DFT results

GGA-PBE gives a substitutional zinc impurity at the gold site (site 1 of 2) in tetragonal intermetallic Au3Cu [P4/mmm] (biaxial ε∥ = +1.5% on (001), doping level 1/24) an electronic density of states near the Fermi level (within about 0.4 eV) of 0.294 states/eV per atom.
MACE-MPA-0 (machine-learned potential) predicts that a substitutional cadmium impurity at the aluminum site (next to 8 Al and 4 W) in tetragonal intermetallic W2CoAl5 [P4/mmm] (sublattice concentration 1/20) has a substitution energy of 1.69 eV.
GGA-PBEsol gives trigonal lead hafnium titanium oxide Pb3Hf2TiO9 [P3m1] a D_calc of 9.643 g/cm³, a mean nearest-neighbour (NN) spacing of 2.077 Å, an a of 5.724 Å and a mean separation ⟨d⟩ between hafnium and its 6 closest neighbors of 2.072 Å.
PET-OMat-S+D3(BJ) (machine-learned potential) predicts that a neutral arsenic antisite on the iodine site in rhombohedral AsCd2I [R3m] (28-atom simulation cell, with respect to the elemental phases) has a defect formation energy of 1.77 eV.
MACE-MPA-0 (machine-learned potential) gives Ba4Al2TaNbO12 [I4/mmm] a B0 of 146 GPa.
PBE+D3(BJ) gives NbSeSBr2 [C2/m] a volume per atom of 24.2 Å³ per atom.
LDA gives a two-dimensional crystal of monoclinic zirconium tin sulfide ZrSnS4 [P2/m] (layer count 2) an electron affinity of 6.66 eV.
GGA-PBEsol gives a cubic cadmium fluoride(111) slab (thickness t = 12.7 Å) (remark: doubtful: it includes the strain energy of another functional's geometry) a specific surface energy of 0.44 J/m^2.
PET-MAD-S 1.6 (machine-learned potential) gives rhombohedral sodium niobate (NaNbO3) [R3c] a volume per atom of 11.9 Å³ per atom. Measurements on NaNbO3 (R3c) find a volume of 11.93 Å³/atom (84 K, diffraction).
HSE06@PBE gives the (100) surface of GeSiO4 [P-421m] (6.5 Å film) an electron affinity of 5.15 eV.
PW91 predicts that the (110) surface of Rb2ClBr [P4/mmm] (11.6 Å film) (remark: doubtful: it includes the strain energy of another functional's geometry) has a specific surface energy of 0.16 J/m^2.
LDA (VWN) gives a two-dimensional crystal of 2H-tantalum disulfide (1L) an electronic density of states near the Fermi level (within about 0.2 eV) of 0.752 states/eV per atom.
GGA-PBEsol predicts that a cubic vanadium nickel silicide VNiSi(110) slab [F-43m] (thickness t = 3.8 Å) has an electron work function of 4.55 eV.
r²SCAN predicts that a tetragonal hafnium nickel silicide HfNi2Si2(100) slab [I4/mmm] (thickness t = 5.6 Å) has an electronic density of states near the Fermi level (within about 0.2 eV) of 0.680 states/eV per atom.
rev-vdW-DF2 gives CoSBr [Pmmn] an a of 3.388 Å, a lattice parameter b of 4.394 Å, a unit-cell edge length c of 7.844 Å, a D_calc of 4.860 g/cm³, a mean nearest-neighbour (NN) spacing of 2.287 Å and a mean interlayer distance of 7.844 Å.
rev-vdW-DF2 gives the (010) surface of YCN [C2/m] (9.3 Å film) an electron affinity of 2.76 eV.
LDA predicts that an orthorhombic magnesium copper phosphide MgCuP(100) slab [Pnma] (thickness t = 12.9 Å) has an electron work function of 2.42 eV.
GGA-PBE predicts that a trigonal aluminum gallium nitride AlGaN2(11-20) slab [P3m1] (thickness t = 4.7 Å) (remark: doubtful: it includes the strain energy of another functional's geometry) has a specific surface energy of 2.07 J/m^2.
LDA gives cubic aluminum indium antimonide Al3InSb4 [P-43m] (remark: doubtful: it includes the strain energy of another functional's geometry) a mixing energy relative to AlSb and InSb in the F-43m structure of 4.221 meV atom⁻¹.
GGA-PBEsol gives tetragonal barium metaplumbate an a of 5.993 Å, a unit-cell edge length c of 8.714 Å, a D_calc of 8.329 g/cm³, a mean nearest-neighbour (NN) spacing of 2.284 Å and a separation of the closest pair of atoms of 2.165 Å. Experiment gives BaPbO3 (perovskite, Pm-3m) a density of 8.3 g/cm³.
GGA-PBE predicts that a tetragonal MgPb2SeTe2(110) slab [I4mm] (thickness t = 6.3 Å) has an electron affinity of 3.92 eV.
GGA-PBEsol predicts that rhombohedral bismuth ruthenium oxide BiRuO3 [R3c] (remark: doubtful) has an electronic density of states near the Fermi level (within about 0.4 eV) of 0.624 states/eV per atom.
rVV10 gives monoclinic Ge2PbSe4Sn [Pm] a volume per atom of 27.5 Å³ per atom.
GGA-PBE gives trigonal zirconium copper silicide Zr3Cu4Si2 [P31m] an a of 6.390 Å and a unit-cell edge length c of 3.990 Å.
GGA-PBE predicts that an orthorhombic AsIn5P4(100) slab [Imm2] (thickness t = 4.2 Å) has a mean nearest-neighbour (NN) spacing of 2.525 Å, a z_max − z_min of the slab's atomic positions of 3.017 Å and a separation of the closest pair of atoms of 2.510 Å.
HSE03 predicts that a (100)-oriented surface of tetragonal hafnium titanate (HfTiO4) [I-4m2] (thickness t = 5.9 Å) has a theoretical minimum direct band gap of 4.024 eV.
HSE06@PBE predicts that a sheet of Ge2SSe [P21/m] (2 layers) has a theoretical E_gap of 1.98 eV. As measured, bulk Ge2SSe (alloy, Pnma) has a band gap of 1.28 eV (optical absorption).
r²SCAN gives monoclinic Ge2Si2TiZr [C2] a ΔEf of -0.45 eV per atom.
GGA-PBE gives a (010)-oriented surface of diaspore (AlHO2) [Pnma] (thickness t = 5.7 Å) an IP of 7.28 eV.
GGA-PBEsol predicts that a monoclinic Co2GeSi(001) slab [P21] (thickness t = 4.6 Å) (remark: doubtful: it includes the strain energy of another functional's geometry) has a specific surface energy of 2.15 J/m^2.
PET-OMat-S (machine-learned potential) predicts that orthorhombic hafnium titanium silicide HfTiSi4 [F222] (remark: without LO-TO splitting) has a highest Γ-point phonon frequency of 384 1/cm.
LDA gives a substitutional chlorine impurity at the oxygen site in cubic zirconium oxysulfide (sublattice concentration 1/8) a substitution energy of 4.97 eV.